Computed values

## Gd2V2O2Se3 [P63/mmc]
r²SCAN results
V/N: 18 Å³ per atom

## Sc5Mg2Hf2Ga4B16 [R-3m]
r²SCAN results
V/N: 11 Å³ per atom

## BaLa2W6Si6C3 [P4/mmm]
r²SCAN results
V/N: 17 Å³ per atom

## HfZrOsSn2 [I4mm]
r²SCAN results
V/N: 22 Å³ per atom

## tetragonal ZrGa₂Al [P4/mmm]
r²SCAN results
V/N: 17 Å³ per atom

## MgZn5O6 [Pmn21]
HSE results
V/N: 12 Å³ per atom

## monoclinic Mg₇Ni₄V₃O₁₆ [P2/m]
HSE results
V/N: 10 Å³ per atom

## tetragonal Ti₁₇Ir₁₈Sn [P4/mmm]
r²SCAN results
V/N: 15 Å³ per atom

## tetragonal BaSr₂IF₅ [P4/nmm]
r²SCAN results
V/N: 21 Å³ per atom

## tetragonal Li₂MgSiTe₄ [I4̄]
r2SCAN+rVV10 results
V/N: 30 Å³ per atom

## tetragonal K₂Cu₂TiS₄ [P4₂/mcm]
r²SCAN results
V/N: 22 Å³ per atom

## Pt27Cu5 [Cmmm]
r²SCAN results
V/N: 15 Å³ per atom

## hexagonal LiTaMo₃S₈ [P6₃/mmc]
r²SCAN results
V/N: 18 Å³ per atom

## monoclinic Sr₇BeMn₁₆F₄₈ [Cm]
HSE results
V/N: 15 Å³ per atom

## AuGaO2 [P63/mmc]
r2SCANh results
V/N: 12 Å³ per atom

## orthorhombic Na₇O₂(PO₄) [Pna2₁]
r²SCAN results
V/N: 14 Å³ per atom

## Cu3Bi2S2 [I213]
r2SCAN+rVV10 results
V/N: 20 Å³ per atom

## orthorhombic Na₂BeO₂ (sodium beryllate) [Ibam]
r²SCAN results
V/N: 10 Å³ per atom
experiment: Na2BeO2 (P21): volume = 11.89 Å³/atom (diffraction)

## monoclinic CsInSe₂ [P2/m], nonmagnetic calculation
r2SCAN+rVV10 results
V/N: 36 Å³ per atom

## CuAlI4 [I-4]
HSE results
V/N: 41 Å³ per atom

## Ag2VO2(AsO4) [P-1]
r²SCAN results
V/N: 13 Å³ per atom

## orthorhombic BiTa₂₉N₅₀ [Amm2]
r²SCAN results
V/N: 13 Å³ per atom

## orthorhombic V₂WCo₃GaGe₂ [Imm2]
r²SCAN results
V/N: 14 Å³ per atom

## rhombohedral MoGa₆Al₇Sb₆As₇N [R3]
r2SCAN+rVV10 results
V/N: 24 Å³ per atom